DFT results

Compound; Space group; Case; Method; Remark; Result; experiment
trigonal TiVInC; P-3m1; neutral missing titanium atom, 32-atom supercell; r2SCAN; -; electronic density of states near the Fermi level (within about 0.4 eV) 0.614 states/eV per atom; -
hexagonal Y2RuIn3; P6_3/mmc; -; SG4; -; electronic density of states near the Fermi level (within about 0.4 eV) 0.591 states/eV per atom; -
tetragonal MgWRh6; P4/mmm; -; OFR2; -; electronic density of states near the Fermi level (within about 0.4 eV) 0.849 states/eV per atom; -
tetragonal AgIn5; I4/mcm; tin replacing indium (9-fold site), 1/20 substitution; PBEsol; -; electronic density of states near the Fermi level (within about 0.4 eV) 0.418 states/eV per atom; -
hexagonal EuFe5; P6/mmm; -; PBEsol; -; "electronic density of states near the Fermi level (within about 0.4 eV) 2.351 states/eV per atom; spin polarization near the Fermi level 47.55 %; largest on-site spin moment 6.212 μ_B"; -
monoclinic Ta5TiC5Si; Cm; -; PBEsol; -; electronic density of states near the Fermi level (within about 0.4 eV) 0.327 states/eV per atom; -
tetragonal Ti2Pt9Ge; P4/mmm; gold replacing platinum (site 1 of 4), 1/18 substitution; HSE06; -; electronic density of states near the Fermi level (within about 0.4 eV) 0.306 states/eV per atom; -
cubic TaGe; P2_13; tin replacing germanium, 1/16 substitution; rMS-RPBEl; -; electronic density of states near the Fermi level (within about 0.4 eV) 0.378 states/eV per atom; -
triclinic Nb6WC2N5; P1; neutral nitrogen antisite on the carbon site (next to 6 Nb), 28-atom supercell; r2SCAN+D3(BJ); -; electronic density of states near the Fermi level (within about 0.4 eV) 0.233 states/eV per atom; -
tetragonal Co5Pt3Pd2; P4/mmm; -; SOGGA11; -; "electronic density of states near the Fermi level (within about 0.4 eV) 1.273 states/eV per atom; spin polarization near the Fermi level -60.84 %; largest on-site spin moment 1.862 μ_B"; -
tetragonal Y2RuPt3Ga4; P-4m2; neutral native yttrium interstitial, 30-atom supercell; HSE06; -; electronic density of states near the Fermi level (within about 0.4 eV) 0.331 states/eV per atom; -
cubic MgYCo4; F-43m; -; LAK; -; "electronic density of states near the Fermi level (within about 0.4 eV) 0.835 states/eV per atom; spin polarization near the Fermi level -46.73 %; largest on-site spin moment 1.844 μ_B"; ordered moment 1 μB (for Co, spontaneous magnetization per Co atom)
tetragonal TiTaCu2Ge4; P4mm; neutral tantalum antisite on the copper site, 32-atom supercell; r2SCAN+D3(BJ)-ATM+SOC; -; electronic density of states near the Fermi level (within about 0.4 eV) 0.293 states/eV per atom; -
orthorhombic TaPd2; Immm; gallium replacing palladium, 1/18 substitution; PBEsol; -; electronic density of states near the Fermi level (within about 0.4 eV) 0.544 states/eV per atom; -
L12 Ni3Fe; -; -; WC; -; "electronic density of states near the Fermi level (within about 0.4 eV) 0.821 states/eV per atom; spin polarization near the Fermi level -60.04 %; largest on-site spin moment 2.908 μ_B"; ordered moment 2.75 μB (for Fe, neutron diffraction)
tetragonal V2NiAu; P4/mmm; neutral vanadium antisite on the nickel site, 32-atom supercell; r2SCAN; -; "electronic density of states near the Fermi level (within about 0.4 eV) 0.905 states/eV per atom; spin polarization near the Fermi level 3.10 %; largest on-site spin moment 1.645 μ_B"; -
rhombohedral Sc2FeCo3; R-3m; hafnium replacing scandium, 1/8 substitution; rVV10; -; "electronic density of states near the Fermi level (within about 0.4 eV) 1.055 states/eV per atom; spin polarization near the Fermi level -29.67 %; total spin magnetic moment of the cell 16.39 μ_B; largest on-site spin moment 2.074 μ_B"; -
tetragonal Y2CoNiB2N2; P-4m2; zinc replacing cobalt, 1/4 substitution; HSE06; -; electronic density of states near the Fermi level (within about 0.4 eV) 0.260 states/eV per atom; -
tetragonal YZrAs; I4/mmm; neutral arsenic antisite on the yttrium site, 30-atom supercell; PBEsol; -; electronic density of states near the Fermi level (within about 0.4 eV) 0.784 states/eV per atom; -
tetragonal Sr2Cu3InSn4; P-4m2; zinc replacing copper (5-fold site), 1/12 substitution; r2SCAN; -; electronic density of states near the Fermi level (within about 0.4 eV) 0.296 states/eV per atom; -
monoclinic Pt5Al; C2/m; zinc replacing platinum (site 2 of 3), 1/30 substitution; BEEF-vdW; -; electronic density of states near the Fermi level (within about 0.4 eV) 0.720 states/eV per atom; -
tetragonal NbVAl6; P4/mmm; titanium replacing vanadium, 1/4 substitution; WC; -; electronic density of states near the Fermi level (within about 0.4 eV) 0.267 states/eV per atom; -
tetragonal MgTi2Rh3; P4/mmm; neutral missing titanium atom, 24-atom supercell; HSE03; -; electronic density of states near the Fermi level (within about 0.4 eV) 0.318 states/eV per atom; -
Fe8Co2Ni5Pt; C2/m; far pair; r2SCAN; -; "electronic density of states near the Fermi level (within about 0.4 eV) 0.734 states/eV per atom; spin polarization near the Fermi level -63.59 %; total spin magnetic moment of the cell 60.84 μ_B; largest on-site spin moment 3.079 μ_B"; -
A15 Ti3Au; -; rhodium replacing gold, 1/8 substitution; HSE06; -; electronic density of states near the Fermi level (within about 0.4 eV) 0.701 states/eV per atom; -
rhombohedral Y2TeSe; R3m; neutral tellurium antisite on the selenium site, 28-atom supercell; PBEsol; doubtful: the average over energy may be far from the value at the Fermi level itself, and can even change the other way; electronic density of states near the Fermi level (within about 0.4 eV) 0.345 states/eV per atom; -
PtPd3Ge2Si2; P4mm; -; r2SCAN; -; electronic density of states near the Fermi level (within about 0.4 eV) 0.259 states/eV per atom; -
FeAl3Si2; Pbcn; Sb substituting for Si, 1 in 8; BLYP; -; electronic density of states near the Fermi level (within about 0.4 eV) 0.241 states/eV per atom; -
rhombohedral Ti3Nb2Al2C3; R3m; neutral missing carbon atom (site 3 of 3), 40-atom supercell; r2SCAN+D3(BJ); -; electronic density of states near the Fermi level (within about 0.4 eV) 0.406 states/eV per atom; -
tetragonal La2BiO2; I4/mmm; magnesium replacing bismuth, 11.1% Mg substitution; PBEsol; doubtful: the k-mesh, or the interpolation on it, may be too coarse; electronic density of states near the Fermi level (within about 0.4 eV) 0.179 states/eV per atom; -
Pd3In; Pm-3m; W substituting for In, 1 in 8; r2SCAN; -; electronic density of states near the Fermi level (within about 0.4 eV) 0.554 states/eV per atom; -
rhombohedral CuGePS; R3m; gallium replacing germanium, 1/13 substitution; PBEsol; -; electronic density of states near the Fermi level (within about 0.4 eV) 0.156 states/eV per atom; -